DFT results

PBEsol run on NbWS2Se2, sheet finished: lattice parameter a = 3.293 Å, lattice parameter b = 5.715 Å, avg. NN distance r_NN = 2.451 Å, geometric thickness (center to center of the outermost atoms) = 3.247 Å, shortest center-to-vertex distance in the W coordination polyhedron = 2.396 Å, maximum first-shell bond length around tungsten = 2.540 Å
PBEsol run on InGa₂BN₄ (space group Cm), at 10 GPa finished: lattice parameter a = 11.30 Å, lattice parameter b = 3.039 Å, cell length c = 5.330 Å, mass density = 6.475 g/cm3, avg. NN distance r_NN = 1.751 Å, shortest center-to-vertex distance in the B coordination polyhedron = 1.553 Å
PBEsol run on Li2PdAl (space group F-43m) finished: lattice parameter a = 6.037 Å, mass density = 4.447 g/cm3, avg. NN distance r_NN = 2.614 Å; vs lab value: a = 6.033 Å (diffraction)
r²SCAN+D3(BJ) run on HfSSe (space group R3m), uniaxial strain ε = +2.4% along [11̄00] finished: lattice parameter a = 3.638 Å, cell length c = 18.99 Å, mass density = 6.730 g/cm3, avg. NN distance r_NN = 2.598 Å, shortest center-to-vertex distance in the Hf coordination polyhedron = 2.554 Å, maximum first-shell bond length around hafnium = 2.709 Å
PBE+D3(BJ) run on HfSn₃S₈ (space group P2/m), biaxial ε_∥ = +0.5%, (001) plane finished: lattice parameter a = 6.385 Å, lattice parameter b = 3.663 Å, cell length c = 11.56 Å, mass density = 4.858 g/cm3, avg. NN distance r_NN = 2.569 Å, shortest center-to-vertex distance in the Sn coordination polyhedron = 2.568 Å
PBEsol run on CoAl (space group P2₁3), biaxial ε_∥ = +3%, (111) plane finished: lattice parameter a = 4.601 Å, mass density = 5.870 g/cm3, avg. NN distance r_NN = 2.389 Å, shortest center-to-vertex distance in the Al coordination polyhedron = 2.347 Å, maximum first-shell bond length around aluminum = 2.913 Å, out-of-plane strain normal to (111) = -2.373 %; vs lab value: unstrained Co0.4989Al0.4989 (alloy, B2, Pm-3m): density = 6000 kg/m³ (polycrystal)
PBE run on Ba₂TiSnO₆ (space group P4/mmm) finished: lattice parameter a = 4.119 Å, cell length c = 8.197 Å, mass density = 6.414 g/cm3, avg. NN distance r_NN = 2.192 Å
PBE run on CuPdNiGa (space group F4̄3m) finished: lattice parameter a = 5.940 Å, mass density = 9.457 g/cm3, avg. NN distance r_NN = 2.572 Å
PBE+D3(BJ) run on ReSSe (space group P6̄m2) finished: lattice parameter a = 3.161 Å, cell length c = 12.35 Å, mass density = 9.239 g/cm3, avg. NN distance r_NN = 2.465 Å
PBE run on Cu3AsP2Cl2 (space group Fmm2) finished: lattice parameter a = 6.682 Å, lattice parameter b = 8.060 Å, cell length c = 12.35 Å, mass density = 3.978 g/cm3, avg. NN distance r_NN = 2.315 Å, shortest center-to-vertex distance in the As coordination polyhedron = 2.293 Å
r²SCAN run on La₂Lu₂N₃F₃ (space group Pm), biaxial ε_∥ = -1%, (001) plane finished: lattice parameter a = 5.994 Å, lattice parameter b = 3.670 Å, cell length c = 7.102 Å, mass density = 7.732 g/cm3, avg. NN distance r_NN = 2.292 Å, shortest center-to-vertex distance in the La coordination polyhedron = 2.288 Å
PBE run on ZrNbTi₂O₈ (space group C222), biaxial ε_∥ = +2.4%, (010) plane finished: lattice parameter a = 5.684 Å, lattice parameter b = 9.718 Å, cell length c = 5.681 Å, mass density = 4.317 g/cm3, avg. NN distance r_NN = 2.015 Å, shortest center-to-vertex distance in the Zr coordination polyhedron = 2.101 Å
PBE run on Ba2ScTaO6 (space group P4/mmm), +1.5% biaxial strain in the (110) plane finished: lattice parameter a = 4.152 Å, cell length c = 8.549 Å, mass density = 6.722 g/cm3, avg. NN distance r_NN = 2.202 Å, shortest center-to-vertex distance in the O coordination polyhedron = 1.975 Å, maximum first-shell bond length around oxygen = 2.076 Å
PBEsol run on PdNi (space group R3̄m), biaxial ε_∥ = +0.75%, (0001) plane finished: lattice parameter a = 2.671 Å, cell length c = 12.45 Å, mass density = 10.70 g/cm3, avg. NN distance r_NN = 2.585 Å, shortest center-to-vertex distance in the Pd coordination polyhedron = 2.585 Å, maximum first-shell bond length around palladium = 2.671 Å
rev-vdW-DF2 run on MoCrS2Se2 (space group P3m1) finished: lattice parameter a = 3.183 Å, cell length c = 12.63 Å, mass density = 5.542 g/cm3, avg. NN distance r_NN = 2.399 Å, shortest center-to-vertex distance in the Mo coordination polyhedron = 2.404 Å, maximum first-shell bond length around molybdenum = 2.525 Å
PBE run on AlGaN₂ (space group P3m1), at 3 GPa finished: lattice parameter a = 3.158 Å, cell length c = 5.120 Å, mass density = 4.682 g/cm3, avg. NN distance r_NN = 1.914 Å, Al-site bond length averaged over the 4 nearest neighbours = 1.909 Å
PBE run on NaLuO₂ (space group I4₁/amd), biaxial ε_∥ = +1.5%, (001) plane finished: lattice parameter a = 4.600 Å, cell length c = 9.913 Å, mass density = 7.283 g/cm3, avg. NN distance r_NN = 2.237 Å, shortest center-to-vertex distance in the Lu coordination polyhedron = 2.210 Å, maximum first-shell bond length around lutetium = 2.315 Å
PBEsol run on InGa₃O₆ (space group R3) finished: lattice parameter a = 5.136 Å, cell length c = 13.70 Å, mass density = 6.686 g/cm3, avg. NN distance r_NN = 1.956 Å, shortest center-to-vertex distance in the O coordination polyhedron = 1.929 Å, maximum first-shell bond length around oxygen = 2.265 Å
PBEsol run on GaAl5N6 (space group P3m1) finished: lattice parameter a = 3.124 Å, cell length c = 15.06 Å, mass density = 3.764 g/cm3, avg. NN distance r_NN = 1.899 Å
PBEsol run on CuInO₃ (space group R3m), uniaxial strain ε = -2.4% along [0001] finished: lattice parameter a = 3.432 Å, cell length c = 16.56 Å, mass density = 6.677 g/cm3, avg. NN distance r_NN = 1.928 Å, shortest center-to-vertex distance in the In coordination polyhedron = 2.150 Å, maximum first-shell bond length around indium = 2.226 Å
PBE+D3(BJ) run on W₂MoS₃Se₃ (space group Cm) finished: lattice parameter a = 16.71 Å, lattice parameter b = 3.217 Å, cell length c = 6.500 Å, mass density = 7.891 g/cm3, avg. NN distance r_NN = 2.447 Å, conventional unit cell angle β = 106.4 °
PBE+U run on RbFeP₃O₉ (space group R3) finished: lattice parameter a = 10.58 Å, cell length c = 7.221 Å
PBE+D3(BJ) run on WSSe (space group P3̄m1), biaxial ε_∥ = +1%, (0001) plane finished: lattice parameter a = 3.246 Å, cell length c = 24.82 Å, mass density = 8.649 g/cm3, avg. NN distance r_NN = 2.458 Å, shortest center-to-vertex distance in the Se coordination polyhedron = 2.535 Å, maximum first-shell bond length around selenium = 2.535 Å
PBEsol run on CoAg₃ (space group Cmmm) finished: lattice parameter a = 2.917 Å, lattice parameter b = 4.560 Å, cell length c = 9.214 Å, mass density = 10.37 g/cm3, avg. NN distance r_NN = 2.644 Å
PBEsol run on NaAgLi₂H₈N₄ (space group C2), uniaxial strain ε = +2.4% along [001] finished: lattice parameter a = 7.844 Å, lattice parameter b = 10.08 Å, cell length c = 5.490 Å, mass density = 2.241 g/cm3, avg. NN distance r_NN = 1.308 Å, shortest center-to-vertex distance in the N coordination polyhedron = 1.031 Å
PBEsol run on CaCdPb (space group P6̄2m), uniaxial strain ε = -1% along [11̄00] finished: lattice parameter a = 7.616 Å, cell length c = 4.752 Å, mass density = 7.462 g/cm3, avg. NN distance r_NN = 3.057 Å, shortest center-to-vertex distance in the Ca coordination polyhedron = 3.280 Å, maximum first-shell bond length around calcium = 3.951 Å
PBEsol run on LiAgGa₂O₄ (space group P3m1) finished: lattice parameter a = 3.127 Å, cell length c = 22.66 Å, mass density = 5.511 g/cm3, avg. NN distance r_NN = 1.886 Å, shortest center-to-vertex distance in the Li coordination polyhedron = 1.902 Å, maximum first-shell bond length around lithium = 2.047 Å
PBE run on HfZr₂TiO₈ (space group Cmm2), biaxial ε_∥ = +1.6%, (001) plane finished: lattice parameter a = 6.918 Å, lattice parameter b = 6.930 Å, cell length c = 6.313 Å, mass density = 5.890 g/cm3, avg. NN distance r_NN = 2.042 Å, shortest center-to-vertex distance in the Hf coordination polyhedron = 2.084 Å
r²SCAN run on RuAl₂ (space group Fddd) finished: lattice parameter a = 4.704 Å, lattice parameter b = 7.977 Å, cell length c = 8.782 Å, mass density = 6.250 g/cm3, avg. NN distance r_NN = 2.569 Å, shortest center-to-vertex distance in the Ru coordination polyhedron = 2.569 Å; vs lab value: a = 4.716, b = 8.011, c = 8.788 Å (powder, X-ray Rietveld refinement, on the paper's own axes), density = 6.206 g/cm³ (X-ray)
r²SCAN run on face-centered cubic Ir finished: lattice parameter a = 3.853 Å, mass density = 22.31 g/cm3, avg. NN distance r_NN = 2.725 Å; vs lab value: a = 3.838 Å (303 K), density = 22.65 g/cm³ (ccp, 293 K)
PBE run on KAgBrI (space group R3m), at 1.5 GPa finished: lattice parameter a = 4.501 Å, cell length c = 21.61 Å, mass density = 4.649 g/cm3, avg. NN distance r_NN = 3.050 Å
PBEsol run on Co2PtNi2 (space group R3m), +1.2% biaxial strain in the (0001) plane finished: lattice parameter a = 2.594 Å, cell length c = 30.41 Å, mass density = 12.10 g/cm3, avg. NN distance r_NN = 2.465 Å, shortest center-to-vertex distance in the Pt coordination polyhedron = 2.594 Å, maximum first-shell bond length around platinum = 2.650 Å